## orthorhombic Sc2PbSnO6 in Pmm2, orthorhombic
DFT-PBE results
volume: 17 Å³/atom

## rutile titanium(IV) oxide, +1.5% (100) biaxial strain
DFT-r2SCAN results
volume: 11 Å³/atom
experimental value: unstrained TiO2 (P42/mnm): volume 10.41 Å³/atom (diffraction)